DFT results

| formula | space group | case | theory | remark | highest zone-center phonon frequency [cm-1] | measured |
|---|---|---|---|---|---|---|
| AlCNbTi | P-6m2, no. 187 | - | PET-OMAD-S (machine-learned potential) | without LO-TO splitting | 656 | - |
| CsFI | I4/mmm, no. 139 | - | DFT-LDA | without LO-TO splitting | 276 | - |
| AuFRaSe | P4/nmm, no. 129 | biaxially strained by -1% in the (110) plane | HSE06 hybrid DFT | without LO-TO splitting | 245 | - |
| h-BN | - | ε_[11-20] = +0.5%, uniaxial | GFN1-xTB (tight binding) | without LO-TO splitting | 1248 | unstrained BN (hexagonal, AA' stacking, P63/mmc): highest zone-centre phonon 1366 cm⁻¹ (Raman spectroscopy) |
| AlFeHfIr | F-43m, no. 216 | - | HSE06 hybrid DFT | without LO-TO splitting | 297 | - |
| Mg2O6SbY | R-3, no. 148 | - | DFT (PBEsol) | without LO-TO splitting | 681 | - |
| AgAu2Zn | Cmmm, no. 65 | - | DFT (PBEsol) | without LO-TO splitting | 193 | - |
| HfO8Sn3 | P-4m2, no. 115 | uniaxial [001] strain of -1.5%, laterally clamped | r2SCAN meta-GGA | without LO-TO splitting | 769 | - |
| AgInNa2Se2 | P-6m2, no. 187 | - | HSE06 hybrid DFT | without LO-TO splitting | 178 | - |
| CuGaMn | P6_3/mmc, no. 194 | - | r2SCAN meta-GGA | without LO-TO splitting | 275 | - |
| Ga2MgN4Pb | Pmm2, no. 25 | - | PET-MAD-S 1.6 (machine-learned potential) | without LO-TO splitting | 670 | - |
| Au4Hf | I4/m, no. 87 | ε_[001] = -0.5%, uniaxial | r2SCAN meta-GGA | without LO-TO splitting | 137 | - |
| ordered ZnS0.5Se0.5 | I-42d, no. 122 | biaxially strained by -0.5% in the (110) plane | r2SCAN meta-GGA | without LO-TO splitting | 316 | - |
| NiPt2Ta | I4/mmm, no. 139 | - | SevenNet-l3i5 (machine-learned potential) | without LO-TO splitting | 200 | - |
| SbScSnTe4 | R3m, no. 160 | ε_[0001] = +2%, uniaxial | rVV10 | without LO-TO splitting | 214 | - |
| LaLuO3 | P-6m2, no. 187 | - | SOGGA | without LO-TO splitting | 626 | - |
| CaF6NaRb2 | Fm-3m, no. 225 | - | r2SCAN meta-GGA | without LO-TO splitting | 409 | - |
| SZn | P4_2/mnm, no. 136 | - | r2SCAN meta-GGA | without LO-TO splitting | 356 | SZn (F-43m): highest zone-centre phonon 277 cm⁻¹ (Raman scattering at room temperature) |
| Co2GaLiO4 | I-42m, no. 121 | - | HSE06 hybrid DFT | not the ground state; without LO-TO splitting | 655 | - |
| ReS2Se2Sn | P-6m2, no. 187 | - | rVV10 | without LO-TO splitting | 320 | - |
| AlBHfTi2 | P4/mmm, no. 123 | - | PET-OMat-S (machine-learned potential) | without LO-TO splitting | 679 | - |
| ordered CdSe0.75Te0.25 | Pmm2, no. 25 | - | DFT (PBEsol) | without LO-TO splitting | 185 | - |
| AlCsSSe | Ama2, no. 40 | ε_[001] = +0.5%, uniaxial | r2SCAN meta-GGA | without LO-TO splitting | 501 | - |
| Cu7Si | Fm-3m, no. 225 | ε_[110] = -0.5%, uniaxial | r2SCAN meta-GGA | without LO-TO splitting | 290 | - |